Calculated properties

According to PBEsol+D3(BJ), wurtzite CdSe (10-10) (7.4 Å film) has an IP of 5.69 eV. Measurements on CdSe (P63mc) find an ionisation energy of 6.62 eV (photoemission). According to PW91, Zn6TeSO4 in Cm has a calculated VBM–CBM gap of 0.92 eV. According to PET-OMAD-S (machine-learned potential), neutral S on the Re site in Re3As2S3 in P-62m, #189 (24-atom host supercell, chemical potentials taken from the elemental phases) has a formation enthalpy of 0.45 eV. According to PET-OMat-S (machine-learned potential), AuRuGe2 (1 0 0) in Pmn21 (3.7 Å film) has a specific surface energy of 0.81 J m⁻². According to PBE, In_Ge (site 7 of 8) in SnGe4Si in P3m1 (1 in 24) (remark: doubtful) has a unit-cell edge length c of 20.37 Å and a ΔV_atom/V_atom of 1.375 %. At the LDA level, a sheet of PbO in P4/nmm (3 layers) shows a cleaving energy of 0.33 J m⁻². At the HSE06@PBE level, a 2D form of WO2 in R3m (1 layer) shows a calculated Eg^dir of 2.651 eV. At the r²SCAN level, ZnCu2GeTe4 in I-42m shows a cell length a of 6.032 Å and a unit-cell edge length c of 11.97 Å. When it is measured, a = 5.954 Å (reported as stannite, Cu/Zn disorder likely, X-ray diffraction). According to PBEsol, a (11-20) surface slab of WHfC (about 8 Å thick, with Zr for the outermost Hf) has an average nearest-neighbor distance of 2.101 Å, a vertical distance between the top and bottom atoms of 6.408 Å and a shortest interatomic distance between a substituted site and the remainder of the film of 2.182 Å. At the rVV10 level, AlN (10-10) (5.4 Å film) (remark: doubtful: it includes the strain energy of another functional's geometry) shows a specific surface energy of 2.27 J m⁻². According to r2SCAN+rVV10, Mn2TiB6 in R-3m has a magnetization M of 0.66 μB/atom. At the r²SCAN level, neutral V_Cd in CdNaP in P63mc (24-atom cell, from the pure elements) shows a formation enthalpy of 2.35 eV. At the PET-MAD-S 1.6 (machine-learned potential) level, AlGa4Sb5 (1 0 0) in Imm2 (8.7 Å film) shows a specific surface energy of 0.59 J m⁻². At the PBEsol level, neutral V_C in Si2CGe in P-4m2 (32-atom cell) shows a density of states within about 0.4 eV of the Fermi energy of 0.289 states/eV per atom. At the r2SCAN+D3(BJ) level, a neutral S vacancy (site 3 of 4) in HfSnS4 in P3m1 (24-atom cell, from the pure elements) shows a formation enthalpy of 4.63 eV. At the PBE level, CuCo (11-20) in P-6m2 (6.2 Å film) shows a density of states within about 0.2 eV of the Fermi energy of 1.078 states/eV per atom, a spin polarization around the Fermi energy of -72.06 % and a maximum local spin moment of 1.889 Bohr magnetons. According to HSE06, Ga_Ti in TiHfO4 in P21212 (1 in 4) has a calculated maximum bandgap in the neighbourhood of the Fermi energy of 3.711 eV, a calculated occupied-unoccupied gap of 0.000 eV, a total magnetic moment per cell of 1 Bohr magnetons and a maximum local spin moment of 0.282 Bohr magnetons. In experiments on TiHfO4 (orthorhombic, Pbcn), the optical gap is 3.42 eV (film, annealed, indirect allowed transition, XPS Hf:Ti 0.38:0.62, optical absorption). At the LDA level, ZrHfO4 (0 1 0) in Pc (5.2 Å film) (remark: doubtful: the cells may differ in a second way, such as a distortion that only some of them made, so their differences needn't come from the stated change) shows an IP of 7.64 eV. At the PBE level, neutral V_Te (3-fold site) in a sheet of Bi2Te3 (35-atom cell) shows an IP of 4.90 eV. According to PBE, TiO2 (0 0 1) in Pnma (9.0 Å film) (remark: doubtful: it includes the strain energy of another functional's geometry) has a specific surface energy of 0.65 J m⁻². Experiment gives TiO2 (rutile, P42/mnm) a mean surface energy of 2.2 J/m² (surface enthalpy). At the PBE+D3(BJ) level, PtSnSSe3 in Pm shows a heat of formation of -0.41 eV per atom. According to PBEsol, neutral Ta_i in NbTaO5 in Pm (28-atom cell) (remark: doubtful: the moment doesn't fit the electron count, so bands are partly filled on this k-mesh) has a total magnetic moment per cell of 0.853 Bohr magnetons and a maximum local spin moment of 0.258 Bohr magnetons. At the r²SCAN level, a (010) surface slab of Au2K2GeSe4 (about 10 Å thick (on the ordered crystal's own axes), with S for the outermost Se) shows an electron affinity χ of 3.51 eV. According to PBEsol, Sn2HfGeO8 in P2/m has an average electron effective mass of 0.25 mₑ.